With r²SCAN, we obtain for MgAu2Pb [P63/mmc] a G of 10 GPa and an E-modulus of 30 GPa.

Calculations on Bi1 Ni1 Ta1 [Pmma] with r²SCAN yield a magnetic moment per atom of 0.00 Bohr magnetons per atom.

With r²SCAN, we obtain for discandium carbide (Sc<sub>2</sub>C) [R-3m] a magnetic moment per atom of 0.06 Bohr magnetons per atom.

With r2SCAN+U, we obtain for Ba3 Ni3 O12 Re1 [Cm] a ΔE<sub>f</sub> of -1.84 eV atom⁻¹.

Calculations on Rb2LuInBr6 [Pc] with r2SCAN+rVV10 yield a ρ of 4.35 g/cm^3, an E<sub>hull</sub> (compound itself excluded from the hull) of 24 meV/atom and an atomisation energy per atom of 3.56 eV atom⁻¹.

With HSE06 with spin-orbit coupling, we obtain for Li3Y2As2P [R3m] a computed band gap of 0.14 eV.

With GGA-PBE, we obtain for Cs2 Pt2 Sr1 [Ibam] a magnetic moment per atom of 0.00 Bohr magnetons per atom.

Calculations on Co2 H12 Mg3 [P-4m2] with r²SCAN yield a magnetic moment per atom of 0.00 Bohr magnetons per atom.

With r2SCAN+rVV10, we obtain for Cr2 Cs5 S10 Y3 [P-3m1] a ρ of 4.30 g/cm^3, an E<sub>hull</sub> (compound itself excluded from the hull) of 41 meV/atom and an atomisation energy per atom of 4.52 eV atom⁻¹.

With GGA-PBE, we obtain for Nb1 O2 V1 [R-3m] a ρ of 6.43 g/cm^3, an E<sub>hull</sub> (compound itself excluded from the hull) of 23 meV/atom, an atomisation energy per atom of 6.63 eV atom⁻¹ and a Fermi-level density of states of 0.58 per eV per atom.

With GGA-PBE, we obtain for Ti5GeSi2 [Cmcm] a ΔE<sub>f</sub> of -0.75 eV atom⁻¹.

With GGA-PBE, we obtain for B2 Li2 Se5 [Cmcm] a G of 5.9 GPa and an E-modulus of 16 GPa.

Experimentally, YIr3B2 (C2/m) has a volume of 13.18 Å³/atom (diffraction). Calculations on YIr3B2 [P6/mmm] with r²SCAN yield a cell volume per atom of 13.4 Å³ per atom.

With r2SCAN+rVV10, we obtain for Al1 Mg2 Sc1 Te5 [P3m1] a ΔE<sub>f</sub> of -0.93 eV atom⁻¹.

Calculations on Co2 Li1 Sn1 [Fm-3m] with r²SCAN yield a cell volume per atom of 13.7 Å³ per atom.

With HSE, we obtain for Cd1 K1 P7 [P321] a computed min. direct gap of 2.77 eV.

Calculations on Eu1 F6 Gd1 Rb1 [P-6] with GGA-PBE yield a ΔE<sub>f</sub> of -3.67 eV atom⁻¹.

Calculations on Cs1 F4 Mn1 [P4/mmm] with r2SCAN+U yield a computed min. direct gap of 1.94 eV.

Calculations on Cl6 O2 S2 [P2/c] with r2SCAN+D4 yield a ΔE<sub>f</sub> of -0.57 eV atom⁻¹.

Calculations on Cs1 Mo2 Nb1 S6 [Pmm2] with r2SCAN+rVV10 yield a cell volume per atom of 24.2 Å³ per atom.

With r²SCAN, we obtain for CoIrGe2 [P21/m] (no spin) a ΔE<sub>f</sub> of -0.19 eV atom⁻¹.

With r²SCAN, we obtain for Li9Al4As7 [F-43m] a cell volume per atom of 20.1 Å³ per atom.

With r²SCAN, we obtain for Cd2 K1 Na1 P2 [Pnnm] a magnetic moment per atom of 0.00 Bohr magnetons per atom.

With r²SCAN, we obtain for Na2AcIn [Fm-3m] a cell volume per atom of 29.9 Å³ per atom.

Calculations on Bi1 Br2 Ca1 [P-3m1] with r2SCAN+rVV10 yield a ΔE<sub>f</sub> of -1.69 eV atom⁻¹.

With r2SCAN+U, we obtain for La2CoMnO6 [R-3] a cell volume per atom of 11.8 Å³ per atom.

With r²SCAN, we obtain for Lu1 Sn1 Zr1 [Pnma] a bulk modulus of 82 GPa.

With r²SCAN, we obtain for Ni2IrSi [I4/mcm] a magnetic moment per atom of 0.00 Bohr magnetons per atom.

Calculations on Fe2 Ni2 O11 Sr5 [I4/mmm] with r2SCAN+U yield a maximum atomic magnetic moment μ<sub>max</sub> of 3.71 Bohr magnetons, a magnetic polarization J of 0.00 T, a magnitude of the spin polarization at the Fermi level of 0.0 % and a magnetic energy difference ΔE = E<sub>other</sub> − E<sub>FM</sub> (lowest-energy other order) of -72 meV per magnetic atom.

Calculations on Na5Cr3F14 [P21/c] with r2SCAN+U yield a computed min. direct gap of 3.32 eV.

Calculations on Ba1 P7 [P-1] with r2SCAN+rVV10 yield a ρ of 2.74 g/cm^3, an E<sub>hull</sub> (compound itself excluded from the hull) of 75 meV/atom and an atomisation energy per atom of 3.76 eV atom⁻¹.

Calculations on Be3N2 [Ia-3] with r2SCAN+rVV10 yield a magnetic moment per atom of 0.00 Bohr magnetons per atom.